Ge3Ga3Sb3SeS2 in P31m
functional: HSE06+D3(BJ)
computed energy band gap: 0.7 eV

B11 AuTi, +0.8% axial strain in the [001] direction
functional: HISS
computed energy band gap: 0.0 eV

Cl5Rb2STa in I4mm, #107
functional: RS-DDH
computed energy band gap: 4.8 eV

kesterite Ag2S4SiZn
functional: hybrid DFT (HSE06)
computed energy band gap: 2.8 eV
measured: Ag2S4SiZn (Pc): optical gap = 3.28 eV (at an unstated temperature, by diffuse reflectance spectroscopy)

BrNTi in R-3m, #166, keeping the ZrNBr lattice
functional: HSE06+D3(BJ)
computed energy band gap: 1.9 eV

Ir3Ru in I4/mmm, #139
functional: r2SCAN+D3(BJ)-ATM
computed energy band gap: 0.0 eV

RbHS in Cmcm
functional: hybrid DFT (HSE06)
computed energy band gap: 4.2 eV

S2Sn3Te4 in P3m1, #156, keeping the Zr3S2Te4 lattice
functional: DFT (LDA)
computed energy band gap: 0.0 eV